Simulation summary

r2SCAN gives cubic Ti2TcCo (space group Fm-3m, no. 225) a mean atomic volume of 13.9 Å3/atom.
HSE06 gives hexagonal SrIn2As2 (space group P63/mmc, no. 194) a mean atomic volume of 28.5 Å3/atom.
r2SCAN gives trigonal Ba6AgP2 (space group P-31m, no. 162) a mean atomic volume of 48.8 Å3/atom.
r2SCAN+rVV10 gives ZrAuIn (space group P-62m) a mean atomic volume of 20.1 Å3/atom.
r2SCAN predicts that orthorhombic Y2MnCo2 (space group Cmce, no. 64) has a mean atomic volume of 19.1 Å3/atom.
r2SCAN+U gives monoclinic Zn3Ni3(AsO4)4 (space group P21/c, no. 14) a mean atomic volume of 12.0 Å3/atom.
r2SCAN predicts that Hf8N7 (space group Fm-3m) has a mean atomic volume of 12.3 Å3/atom.
r2SCAN predicts that CaCdGe (space group P-62m) has a mean atomic volume of 23.0 Å3/atom.
r2SCAN gives cubic Ca4SiP4 (space group P-43n, no. 218) a mean atomic volume of 23.2 Å3/atom.
PBEsol gives L12 FePt3 a mean atomic volume of 14.3 Å3/atom. In experiments on FePt3 (Pm-3m), the volume is 14.42 Å³/atom (diffraction).
PBEsol gives B1 ScS a mean atomic volume of 17.0 Å3/atom. In the lab, it shows a volume of 17.23 Å³/atom (diffraction).
r2SCAN predicts that tetragonal Ti2Ni2Ga (space group P42/mnm, no. 136) has a mean atomic volume of 13.6 Å3/atom.
r2SCANh gives Sr23PdSn4O32 (space group Cmmm) a mean atomic volume of 17.0 Å3/atom.
r2SCAN predicts that monoclinic La2MgRuO6 (space group P21/c, no. 14) has a mean atomic volume of 12.3 Å3/atom.
r2SCAN+rVV10 predicts that rhombohedral Ca3TeO6 (space group R-3, no. 148) has a mean atomic volume of 13.9 Å3/atom.
PBEsol predicts that AlZr3N2 (space group P63/mmc) has a mean atomic volume of 14.6 Å3/atom.
r2SCAN+rVV10 predicts that trigonal ordered Hg0.5Cd0.5S (space group P3m1, no. 156) has a mean atomic volume of 25.3 Å3/atom.
r2SCAN predicts that LaZrPd6 (space group P4/mmm) has a mean atomic volume of 17.2 Å3/atom.
r2SCAN predicts that cubic Zr3Cu2Zn (space group Fd-3m, no. 227) has a mean atomic volume of 17.4 Å3/atom.
r2SCAN+rVV10 predicts that monoclinic Rb2TeSe4 (space group C2/m, no. 12) has a mean atomic volume of 32.0 Å3/atom.
r2SCAN predicts that orthorhombic Cu2CdSnTe2S2 (space group Fmm2, no. 42) has a mean atomic volume of 25.5 Å3/atom.
r2SCAN predicts that RaAlF5 (space group P212121) has a mean atomic volume of 14.2 Å3/atom.
r2SCAN+rVV10 predicts that tetragonal AuInSe2 (space group I-42d, no. 122) has a mean atomic volume of 27.2 Å3/atom.
r2SCAN predicts that rhombohedral Na3VO3S (space group R3c, no. 161) has a mean atomic volume of 15.8 Å3/atom.